Within r2SCAN, a cadmium substitutional on calcium in Sr<sub>2</sub>CaCu<sub>2</sub> (space group P4/mbm) (1 of 6 replaced) is found to have a lattice parameter along the a axis of 8.084 Å, a unit-cell parameter c of 4.495 Å, an average distance from the impurity site to the 4 nearest atoms of 3.325 Å and a relative change in mean atomic volume of -2.171 %.
CaPdPtGe<sub>2</sub>(100) surface (space group P4/nmm) (6.5 Å thick film) was studied in HSE06, where its computed energy band gap equals 0.00 eV.
Within PBEsol, the (010) surface of MnB4 (space group Pnnm) (8.0 Å film) is found to have a magnetization M of 0.02 μ_B/atom.
Within MACE-MPA-0 (machine-learned potential), a phosphorus substitutional on nitrogen in Zr<sub>3</sub>InN (space group Cmcm) (1 of 6 replaced) is found to have a substitution energy E<sub>sub</sub> of 1.44 eV.
Within PET-MAD-S 1.6+D3(BJ) (machine-learned potential), Cd<sub>2</sub>ZnSeTe<sub>2</sub> (space group Cmc2<sub>1</sub>) is found to have a K<sub>0</sub> of 46 GPa.
Within HSE12s, Sr<sub>3</sub>Au<sub>4</sub>Cu<sub>2</sub>(001) surface (space group C2/m) (8.4 Å thick film) is found to have a work function Φ of 3.05 eV.
Ti substituting for Ta (12-fold site) in Ta3B2 (space group P4/mbm) (1 in 18) was studied in rMS-RPBEl (remark: doubtful: it includes the strain energy of another functional's geometry), where its substitution energy E<sub>sub</sub> equals -0.08 eV.
Within vdW-DF, Zr4TiO5 (space group C2/m) (remark: doubtful: the average over energy may be far from the value at the Fermi level itself, and can even change the other way) is found to have an average DOS within approximately ±0.4 eV of the Fermi level of 0.348 states/eV per atom.
Within PBEsol, a neutral O interstitial in β-MnO2 (space group P42/mnm) (24-atom cell, Mn-rich) is found to have a ΔE<sub>f</sub> of 7.71 eV.
A vanadium substitutional on molybdenum in TaWMo<sub>2</sub>Co<sub>12</sub> (space group P-6m2) (1 of 6 replaced) was studied in r2SCAN (remark: doubtful), where its average DOS within approximately ±0.4 eV of the Fermi level equals 0.630 states/eV per atom, its near-E<sub>F</sub> spin polarization equals -10.94 %, its M<sub>tot</sub> per cell equals 17.2 μB and its largest on-site spin moment equals 1.078 μB.
In experiments on NbIr3 (Pm-3m), the volume is 14.72 Å³/atom (diffraction). Within r2SCAN+SOC, NbIr<sub>3</sub> (space group P6<sub>3</sub>/mmc) is found to have a mean atomic volume of 14.8 A^3/atom.
The (100) surface of Co2Pd2Ni5 (space group C2/m) (5.1 Å film) was studied in r2SCAN, where its magnetization M equals 1.00 μ_B/atom.
Within HLE17, a gallium substitutional on aluminum (site 1 of 3) in Pt<sub>2</sub>NiAl<sub>3</sub> (space group R3m) (1 of 12 replaced) is found to have an average DOS within approximately ±0.4 eV of the Fermi level of 0.448 states/eV per atom.
Within PBEsol, CoPdNi<sub>3</sub> (space group Cm) (remark: without LO-TO splitting) is found to have a maximum zone-center phonon frequency (no LO-TO splitting) of 272 cm-1.
Within rev-vdW-DF2, rhombohedral CrCl<sub>3</sub> (space group R-3) (remark: doubtful) is found to have a harmonic mean of the directional hole effective masses of 2.844 m0.
V<sub>3</sub>CrPt<sub>4</sub> (space group I4/mmm) was studied in PBEsol (remark: doubtful), where its mean atomic volume equals 13.7 A^3/atom.
Within r2SCAN+SOC, W<sub>2</sub>MoSi<sub>5</sub>C<sub>8</sub> (space group R3m) is found to have an average DOS within approximately ±0.4 eV of the Fermi level of 0.308 states/eV per atom.
Within SCAN, LiSr<sub>4</sub>Ta<sub>2</sub>NbO<sub>12</sub> (space group I4/mmm) (remark: doubtful: it includes the strain energy of another functional's geometry) is found to have a ΔH<sub>f</sub> of -3.17 eV/atom.
The (001) surface of NbNi4 (space group Imma) (18.3 Å film) was studied in MACE-MPA-0 (machine-learned potential), where its specific surface energy equals 2.09 J/m2.
Within r2SCAN, Ta<sub>5</sub>VMo<sub>4</sub>(101) surface (space group P4/mmm) (9.4 Å thick film) is found to have an average nearest-neighbor distance of 2.658 Å, a slab thickness between the outermost nuclei of 8.522 Å and a minimum distance between any two atoms of 2.476 Å.
Within HSE06, La<sub>3</sub>In<sub>2</sub>Ga<sub>2</sub>(010) surface (space group C2/m) (6.2 Å thick film) is found to have a work function Φ of 3.25 eV.
Within HSE06, NiAu<sub>5</sub>In<sub>4</sub>(010) surface (space group C2/m) (8.0 Å thick film) is found to have a computed energy band gap of 0.00 eV.
A sulfur substitutional on antimony in In<sub>7</sub>As<sub>5</sub>Sb<sub>2</sub> (space group C2/m) (1 of 4 replaced) was studied in HSE06, where its average DOS within approximately ±0.4 eV of the Fermi level equals 0.374 states/eV per atom.
MoW3ReS9Te (space group #8) was studied in HSEsol, where its largest on-site spin moment equals 0.724 μB.
Within TASK, the (100) surface of Cd2HgSSe2 (space group I-4m2) (8.5 Å film) is found to have a computed energy band gap of 1.90 eV.
In<sub>4</sub>GaAlN<sub>3</sub>As<sub>3</sub> (space group Cm) was studied in HSE06 (remark: doubtful: it includes the strain energy of another functional's geometry), where its ΔH<sub>f</sub> equals -0.08 eV/atom.
The (0001) surface of CrRu3 (space group P63/mmc) (6.3 Å film) was studied in r2SCAN (remark: doubtful), where its average DOS within approximately ±0.2 eV of the Fermi level equals 0.930 states/eV per atom, its near-E<sub>F</sub> spin polarization equals -5.25 % and its largest on-site spin moment equals 3.231 μB.
Within r2SCAN, a gallium substitutional on zinc (8-fold site) in YNiZn<sub>4</sub> (space group P-6m2) (doped with 12.5% gallium) is found to have a lattice parameter along the a axis of 5.148 Å, a unit-cell parameter c of 4.143 Å, an average distance from the impurity site to the 8 nearest atoms of 2.567 Å and a relative change in mean atomic volume of 0.369 %.
Within HSE06, SrCaPd<sub>2</sub>Ga<sub>4</sub>Si<sub>2</sub> (space group C2) is found to have a mean atomic volume of 18.9 A^3/atom.
Al substituting for In in Sr2Au4InSn3 (space group P-4m2) (1 in 4) was studied in BEEF-vdW, where its average DOS within approximately ±0.4 eV of the Fermi level equals 0.401 states/eV per atom.
A neutral Sc-on-Sr antisite in SrSc2In3 (space group P4/mmm) (24-atom cell, from the pure elements) was studied in PET-MAD-S 1.6 (machine-learned potential), where its ΔE<sub>f</sub> equals 0.48 eV.
Sr<sub>2</sub>Au<sub>2</sub>Bi (space group P4/mbm) was studied in r2SCAN, where its lattice parameter along the a axis equals 8.200 Å, its unit-cell parameter c equals 4.266 Å, its crystallographic density D<sub>x</sub> equals 9.009 g/cm³, its average nearest-neighbor distance equals 3.022 Å and its average nearest-neighbor distance around Bi (CN = 4) equals 3.274 Å.